According to AM05, cubic BAs (F-43m) (external pressure of 12 GPa) has an average volume per atom of 12.6 Å³ per atom. As measured, BAs (F-43m) at ambient pressure has a volume of 13.63 Å³/atom (diffraction). At the DFT (PBEsol) level, NbNi2 (I4/mmm) shows a C13 of 152.5 GPa, a C33 of 397.0 GPa, a C44 of 79.57 GPa and a Hill-averaged Poisson ratio of 0.364. According to DFT (PBEsol), Zr2RuAl3 (R-3m) has a lowest optical phonon frequency at Γ (imaginary shown as negative) of 104.4 1/cm, a phonon contribution to the basal-plane electrical resistivity at 300 K of 83.54 μΩ·cm, a ρ_ph(300 K) along c of 36.69 μΩ·cm, a λ of 0.681 and an average distance an electron travels between collisions at 300 K of 2.895 nm. According to r2SCAN meta-GGA, Ag2AlBTe2Se2 (C2) has an average high-frequency dielectric constant of 7.929 and a directionally averaged long-wavelength refractive index of 2.816. According to r2SCAN meta-GGA, CaLaRu2Sn2 (P4mm) has a lattice parameter a of 4.592 Å, a unit cell dimension c of 6.978 Å, a ρ_calc of 6.982 g/cm3 and a mean nearest-neighbour (NN) spacing of 2.818 Å. According to PET-OMAD-S (machine-learned potential), MgHgPb2P4 (I-4) has a C44 of 29.22 GPa, a Hill-averaged Poisson ratio of 0.328, a speed of sound (longitudinal, polycrystalline) of 3.684 km s⁻¹, an isotropic aggregate V_S of 1.863 km s⁻¹ and a Debye characteristic temperature from elastic data of 209.1 K. According to DFT-LDA, K2YBiS4 (P2/m) (ε_[100] = +2.25%, uniaxial) has a strain energy per atom of 2.994 meV atom⁻¹ and a σ (uniaxial, tension positive) of 1.716 GPa. According to r2SCAN+rVV10, TaNbMn (Ima2) has an average volume per atom of 15.7 Å³ per atom. According to SevenNet-0 (machine-learned potential), SrAg2GaSn (I4mm) (remark: without LO-TO splitting) has a highest-frequency Γ mode without LO–TO splitting of 155 1/cm. According to r2SCAN meta-GGA, ZnCd2S3 (Cmc21) has an average volume per atom of 23.3 Å³ per atom. According to r2SCAN meta-GGA, V2MoAl (Ama2) (remark: doubtful) has a λ of 1.200 and an average distance an electron travels between collisions at 300 K of 1.031 nm. At the HSE12s level, Ti3Au (P4/mmm) shows a lowest optical phonon frequency at Γ (imaginary shown as negative) of 103.5 1/cm. At the DFT (PBEsol) level, LaSeF (R-3m) shows a Debye characteristic temperature from elastic data of 214.4 K. At the rMGGAC level, KNa2Au3Sb2 (R-3m) shows a calculated band-gap energy of 0.48 eV. According to rev-vdW-DF2, PdInSn (F-43m) has a calculated band-gap energy of 0.00 eV. At the DFT (PBEsol) level, Ti2MoNi (P4/mmm) shows a C33 of 287.0 GPa, a C44 of 39.64 GPa, a Hill-averaged Poisson ratio of 0.368, a speed of sound (longitudinal, polycrystalline) of 5.754 km s⁻¹, an isotropic aggregate V_S of 2.627 km s⁻¹ and a Debye characteristic temperature from elastic data of 363.8 K. At the HISS level, CsLiGeF6 (P312) (under biaxial strain of +3% in the (0001) plane, other dimensions fixed) shows a calculated direct gap E_g,dir of 9.592 eV, a strain energy per atom of 5.414 meV atom⁻¹ and an avg. in-plane stress (+ = tension) of 1.587 GPa. According to DFT (PBEsol), RuAl (P4/mmm) has a N(E) within ~0.4 eV of E_F of 0.763 states/eV per atom. At the HSE06 hybrid DFT level, MgRh2CuB (P4/mmm) shows an average volume per atom of 13.0 Å³ per atom. According to MACE-MPA-0 (machine-learned potential), IrGe (P213) has a speed of sound (longitudinal, polycrystalline) of 4.311 km s⁻¹, an isotropic aggregate V_S of 1.798 km s⁻¹ and a Debye characteristic temperature from elastic data of 247.3 K. Experimentally, IrGe (Pnma) has a Debye temperature of 160 K (polycrystal, calorimetric, T^3 term of normal-state low-temperature heat capacity). According to HSE06 hybrid DFT, GdNiAs (P63/mmc) has an average volume per atom of 18.5 Å³ per atom. According to MACE-MPA-0 (machine-learned potential), BaCaAu4Si4 (Cmmm) has an E_form of -0.46 eV atom⁻¹. At the r2SCAN meta-GGA level, Al4NP2As (P-4m2) shows an average volume per atom of 17.9 Å³ per atom. According to r2SCAN meta-GGA, MgHfPd2 (Fm-3m) has a N(E) within ~0.2 eV of E_F of 0.540 states/eV per atom and a mean magnitude of the group velocity on the Fermi surface of 6.514 10⁵ m/s.